fluorite calcium difluoride, -2% equibiaxial strain in (001) | DFT (PBE) | calculated E_gap: 7.5 eV [experiment: unstrained CaF2 (Fm-3m): optical gap = 11.11 eV (single crystal, synchrotron normal-incidence reflectance)]
fluorite-type zirconium(II) hydride | SevenNet-l3i5 (machine-learned potential) (remark: doubtful: the cell is unstable against strain in DFT) | second-order elastic constant C11: 120.2 GPa | second-order elastic constant C12: 143.8 GPa | second-order elastic constant C44: 14.66 GPa
K₂CuBiBr₆ (Fm-3m) | r2SCAN+D3(BJ) | calculated direct gap Eg,dir: 1.712 eV
Fe₄Ta₂O₉ (P1) | PBE+U | cell parameter a: 5.299 Å | b-axis lattice constant: 5.308 Å | c-axis lattice parameter: 14.42 Å
TaRuCoAl (P4mm), at 6 GPa | DFT (r2SCAN) | atomic volume: 13 A^3/atom
TaCo₂ (Fd-3m) | PET-OMat-S (machine-learned potential) | atomic volume: 13 A^3/atom [experiment: volume = 12.59 Å³/atom (diffraction)]
HgCuSTe (R3m) | PET-OMat-S (machine-learned potential) | atomic volume: 26 A^3/atom
Sr₂NbTiO₆ (P4/mmm), +4.5% equibiaxial strain in (100) | PET-OMAD-S (machine-learned potential) | energy relative to the unstrained structure: 53.71 meV/atom | average in-plane stress (tensile positive): 14.08 GPa
ordered MgTe₀.₂₅Se₀.₇₅ (R3m), -3% equibiaxial strain in (0001) | DFT-LDA | atomic volume: 27 A^3/atom
CuGeAl2Te5 (P3m1) | DFT-LDA (remark: doubtful) | electronic DOS in a window of about ±0.2 eV centered on the Fermi energy: 0.409 states/eV per atom
KLaRu₂O₆ (P4/mmm), applied [110]–[001] shear of +3.6% | DFT (PBEsol) | electronic DOS in a window of about ±0.2 eV centered on the Fermi energy: 0.684 states/eV per atom | spin polarization P close to the Fermi level: 7.31 % | energy relative to the unstrained structure: 3.392 meV/atom | shear stress component: 2.538 GPa
MnFeCoSn (F-43m), -1.5% strain applied along the [110] axis | PET-OMat-S (machine-learned potential) | energy relative to the unstrained structure: 1.786 meV/atom | σ (uniaxial, tension positive): -2.861 GPa
Ag7In3 (P3m1), -0.8% uniaxial strain along [0001] | DFT (PBE) | electronic DOS in a window of about ±0.2 eV centered on the Fermi energy: 0.351 states/eV per atom
Be₃MgO₄ (Pm) | DFT (PBEsol) | D_calc: 2.973 g/cm³ | mean nearest-neighbour (NN) spacing: 1.668 Å | cell parameter a: 4.542 Å | b-axis lattice constant: 2.834 Å | c-axis lattice parameter: 5.006 Å | cell angle beta (conventional cell): 90.15 deg
ordered Sn₀.₂₅Ge₀.₇₅ (P-4m2), -1% equibiaxial strain in (110) | DFT (r2SCAN) | atomic volume: 26 A^3/atom
Ni₂InBi (Pmn2₁), +2.4% strain applied along the [010] axis | DFT (PBEsol) | cell parameter a: 3.948 Å | b-axis lattice constant: 6.589 Å | c-axis lattice parameter: 5.244 Å | D_calc: 10.74 g/cm³ | mean nearest-neighbour (NN) spacing: 2.584 Å | shortest Ni nearest-neighbour distance: 2.495 Å
PbHfO₂S (P4/mmm), 3 GPa | DFT (PBE) | volume strain εV: -2.539 %
ordered In₀.₁₂₅Ga₀.₆₂₅Al₀.₂₅Se (P3m1) | r2SCAN+D3(BJ) (remark: doubtful: it includes the strain energy of another functional's geometry) | formation energy per atom: -0.7 eV atom⁻¹
PtCuNi (F-43m) | DFT (PBEsol) | lowest q = 0 optical phonon frequency ν_opt (minus sign if imaginary): 149.5 1/cm
TiTa₃NbC₅ (R3m) | DFT (PBEsol) | atomic volume: 11 A^3/atom
ordered Hf₀.₂₅Zr₀.₇₅N (P4/mmm), +1.2% equibiaxial strain in (001) | PET-MAD-S 1.6 (machine-learned potential) | atomic volume: 12 A^3/atom
Mg₂CdIn₂SiO₈ (Cm), (001) biaxial strain, ε∥ = +1.6%, ε⊥ = 0 | DFT (r2SCAN) | energy relative to the unstrained structure: 6.280 meV/atom | average in-plane stress (tensile positive): 5.409 GPa
cubic calcium zirconium trioxide (Pm-3m) | DFT (r2SCAN) | atomic volume: 14 A^3/atom [experiment: volume = 12.99 Å³/atom (diffraction)]
ordered Nb₀.₅Ta₀.₅Si (Immm) | DFT (r2SCAN) (remark: doubtful: it includes the strain energy of another functional's geometry) | formation energy per atom: -0.3 eV atom⁻¹